* orthorhombic Co₃(PO₄)₂ (cobalt phosphate) (Cmce, #64): HSE06 max. atomic moment 2.65 μ_B, saturation magnetic polarisation J_s 0.00 T, FM stabilisation energy against the most favourable competing order -3 meV per magnetic atom [observed: Co3(PO4)2 (P21/c): ordered moment 3.77 μB (single crystal, for Co, 4.2 K, single-crystal neutron diffraction)]
* triclinic BaNiP₂O₇ (barium nickel pyrophosphate) (P1̄, #2): r²SCAN+U max. atomic moment 1.71 μ_B, saturation magnetic polarisation J_s 0.00 T, FM stabilisation energy against the most favourable competing order -2 meV per magnetic atom
* monoclinic CoPt₂O (C2/m, #12): r2SCAN max. atomic moment 2.06 μ_B, saturation magnetic polarisation J_s 0.00 T, magnitude of the spin polarization at the Fermi level 0.00 %, FM stabilisation energy against the most favourable competing order -79 meV per magnetic atom
* triclinic Tl₂₃Cu₈MoBr₄₈ (P1, #1): r²SCAN+U+rVV10 (remark: the magnetic order is undecided) max. atomic moment 2.29 μ_B, saturation magnetic polarisation J_s 0.01 T, FM stabilisation energy against the most favourable competing order 0.0 meV per magnetic atom
* CuCdGeO4 (Imma): HSE06 (remark: the magnetic order is undecided) max. atomic moment 0.75 μ_B, saturation magnetic polarisation J_s 0.15 T, FM stabilisation energy against the most favourable competing order 0.0 meV per magnetic atom
* tetragonal Cr₂MoO₆ (P4̄2₁m, #113): r²SCAN+U max. atomic moment 2.31 μ_B, saturation magnetic polarisation J_s 0.76 T, magnitude of the spin polarization at the Fermi level 100 %, FM stabilisation energy against the most favourable competing order 10 meV per magnetic atom
* cubic Ni₆IrPd (Fm3̄m, #225): r2SCAN max. atomic moment 0.92 μ_B, saturation magnetic polarisation J_s 0.77 T, magnitude of the spin polarization at the Fermi level 73 %, FM stabilisation energy against the most favourable competing order 54 meV per magnetic atom
* tetragonal UNi₄As₂ (P4₂/mnm, #136): r2SCAN max. atomic moment 2.01 μ_B, saturation magnetic polarisation J_s 0.00 T, magnitude of the spin polarization at the Fermi level 0.00 %, FM stabilisation energy against the most favourable competing order -26 meV per magnetic atom
* rhombohedral TiVB₂C (R3̄m, #166): r2SCAN (remark: the magnetic order is undecided) max. atomic moment 0.18 μ_B, saturation magnetic polarisation J_s 0.00 T, magnitude of the spin polarization at the Fermi level 0.00 %, FM stabilisation energy against the most favourable competing order -1 meV per magnetic atom
* triclinic Co₂V₂O₇ (cobalt pyrovanadate) (P1̄, #2): r2SCAN max. atomic moment 2.46 μ_B, saturation magnetic polarisation J_s 0.00 T, FM stabilisation energy against the most favourable competing order -9 meV per magnetic atom
* tetragonal Ti₆PdZn (P4mm, #99): r²SCAN+rVV10 max. atomic moment 0.66 μ_B, saturation magnetic polarisation J_s 0.00 T, magnitude of the spin polarization at the Fermi level 0.00 %, FM stabilisation energy against the most favourable competing order -7 meV per magnetic atom
* tetragonal Mn₂Fe₃NiSi₂ (P4₂/nnm, #134): r2SCAN (remark: the magnetic order is undecided) max. atomic moment 2.88 μ_B, saturation magnetic polarisation J_s 0.90 T, magnitude of the spin polarization at the Fermi level 68 %, FM stabilisation energy against the most favourable competing order -7 meV per magnetic atom
* Mg2CoNiIr2 (Cmcm): r2SCAN max. atomic moment 1.93 μ_B, saturation magnetic polarisation J_s 0.00 T, magnitude of the spin polarization at the Fermi level 0.00 %, FM stabilisation energy against the most favourable competing order -34 meV per magnetic atom
* CuNi9O10 (P-1): r²SCAN+U (remark: the magnetic order is undecided) max. atomic moment 1.66 μ_B, saturation magnetic polarisation J_s 0.06 T
* rhombohedral PbCo₆F₁₄ (R3̄, #148): r²SCAN+U max. atomic moment 2.68 μ_B, saturation magnetic polarisation J_s 0.00 T, FM stabilisation energy against the most favourable competing order -9 meV per magnetic atom
* monoclinic Ru₇Nb₃O₂₀ (P2/c, #13): r2SCAN (remark: the magnetic order is undecided) max. atomic moment 0.71 μ_B, saturation magnetic polarisation J_s 0.07 T, magnitude of the spin polarization at the Fermi level 6 %
* MnTi2N3 (P-3m1): r2SCAN max. atomic moment 3.46 μ_B, saturation magnetic polarisation J_s 0.00 T, magnitude of the spin polarization at the Fermi level 0.00 %, FM stabilisation energy against the most favourable competing order -55 meV per magnetic atom
* triclinic Na₁₅W₄O₂₀ (P1̄, #2): r²SCANh (remark: the magnetic order is undecided) max. atomic moment 0.72 μ_B, saturation magnetic polarisation J_s 0.02 T, FM stabilisation energy against the most favourable competing order 0.0 meV per magnetic atom
* LiNi16IrO18 (Cm): r²SCAN+U max. atomic moment 1.66 μ_B, saturation magnetic polarisation J_s 0.00 T, FM stabilisation energy against the most favourable competing order -94 meV per magnetic atom
* triclinic VSi₂O₆ (P1̄, #2): r²SCAN+U (remark: the magnetic order is undecided) max. atomic moment 0.77 μ_B, saturation magnetic polarisation J_s 0.10 T, FM stabilisation energy against the most favourable competing order 0.0 meV per magnetic atom
* tetragonal Mn₂RhAg (P4/mmm, #123): r2SCAN max. atomic moment 3.98 μ_B, saturation magnetic polarisation J_s 0.00 T, magnitude of the spin polarization at the Fermi level 0.00 %, FM stabilisation energy against the most favourable competing order -133 meV per magnetic atom
* zinc-blende manganese telluride: r²SCAN+rVV10 max. atomic moment 4.34 μ_B, saturation magnetic polarisation J_s 0.00 T, FM stabilisation energy against the most favourable competing order -110 meV per magnetic atom [observed: MnTe (NiAs type, P63/mmc): ordered moment 5 μB (for Mn)]
* monoclinic B₆N₅ (P2₁/c, #14): r2SCAN max. atomic moment 0.04 μ_B, saturation magnetic polarisation J_s 0.02 T, magnitude of the spin polarization at the Fermi level 74 %
* orthorhombic Na₃CrO₄ (Pmn2₁, #31): r2SCAN (remark: the magnetic order is undecided) max. atomic moment 0.76 μ_B, saturation magnetic polarisation J_s 0.10 T, FM stabilisation energy against the most favourable competing order 1 meV per magnetic atom
* Fe3Pd (P4/nmm): r2SCAN max. atomic moment 3.15 μ_B, saturation magnetic polarisation J_s 2.06 T, magnitude of the spin polarization at the Fermi level 63 %, FM stabilisation energy against the most favourable competing order 4 meV per magnetic atom
* hexagonal CsNiV₃O₉ (P6̄c2, #188): PBEsol (remark: the magnetic order is undecided) max. atomic moment 1.45 μ_B, saturation magnetic polarisation J_s 0.10 T, FM stabilisation energy against the most favourable competing order -1 meV per magnetic atom
* triclinic Tl₂₃Cu₇AuTcBr₄₈ (P1̄, #2): r²SCAN+U+rVV10 (remark: the magnetic order is undecided) max. atomic moment 2.14 μ_B, saturation magnetic polarisation J_s 0.01 T, magnitude of the spin polarization at the Fermi level 58 %, FM stabilisation energy against the most favourable competing order -2 meV per magnetic atom
* orthorhombic NiCoCrNbO₆ (Pna2₁, #33): r²SCAN+rVV10 max. atomic moment 2.37 μ_B, saturation magnetic polarisation J_s 0.00 T, FM stabilisation energy against the most favourable competing order -35 meV per magnetic atom
* hexagonal NiTeO₃ (nickel tellurite) (P6₃, #173): r²SCAN+U max. atomic moment 1.70 μ_B, saturation magnetic polarisation J_s 0.00 T, FM stabilisation energy against the most favourable competing order -1.7 meV per magnetic atom [observed: NiTeO3 (Pnma): ordered moment 1.88 μB (for Ni, along b, 2.5 K, neutron powder diffraction)]
* rhombohedral SrMn₁₅TeS₁₅ (R3m, #160): HSE06 max. atomic moment 4.45 μ_B, saturation magnetic polarisation J_s 0.10 T, FM stabilisation energy against the most favourable competing order -60 meV per magnetic atom
* trigonal Ni₉BC₄N (P3m1, #156): r2SCAN (remark: the magnetic order is undecided) max. atomic moment 0.89 μ_B, saturation magnetic polarisation J_s 0.54 T, magnitude of the spin polarization at the Fermi level 69 %, FM stabilisation energy against the most favourable competing order 0.0 meV per magnetic atom
* EuZnIn12Se7S7 (P3): r²SCAN+rVV10 (remark: the magnetic order is undecided) max. atomic moment 6.85 μ_B, saturation magnetic polarisation J_s 0.09 T, FM stabilisation energy against the most favourable competing order 0.0 meV per magnetic atom